Simulation summary

crystal & symmetry & functional & result & lab value \\
\hline
La2Ti5O13 & C2 & HSE06, on the structure from r²SCAN, of the electrons alone, at long wavelengths & birefringence Δn calculated with HSE06 0.189; index of refraction calculated with HSE06 2.254 & - \\
HfInNSc & No. 187 & r²SCAN, quasi-harmonic to first order & mean linear thermal expansion coefficient at 300 K from r2SCAN 7.9 ×10⁻⁶ K⁻¹; average linear thermal expansion coefficient from 300 to 1000 K calculated with r2SCAN 8.7 ×10⁻⁶ K⁻¹; thermodynamic Gruneisen parameter γth at T = 300 K from the r2SCAN meta-GGA 1.43; αV BT (300 K, r²SCAN) 3.04 MPa/K & - \\
C4FeSc3 & No. 71 & DFT-r2SCAN & ΔEf -0.50 eV/atom & - \\
Al2MgS4 & No. 74 & DFT-r2SCAN & cell volume per atom 23.2 Å³ per atom & Al2MgS4 (Pnma): volume = 19.10 Å³/atom (diffraction) \\